compound	space group	system	measured	theory	result
hexagonal cadmium selenide	-	-	volume 28.05 Å³/atom (diffraction)	r²SCAN0	volume 28.5 Å³/atom
In8PAs3Sb4	No. 8	germanium substitutional on antimony (site 2 of 4), 1 in 12	-	DFT-r2SCAN	substitution energy 0.76 eV
H-type La2Si2O7	P-1	neutral La vacancy (site 1 of 4), 44-atom cell, from the pure elements	-	PET-OMat-S (machine-learned potential)	formation energy 13.90 eV
Ta3Ru	No. 123	gold substitutional on ruthenium, 1 in 8	-	DFT-HSE06	density of states within about 0.4 eV of the Fermi level 0.408 states/eV per atom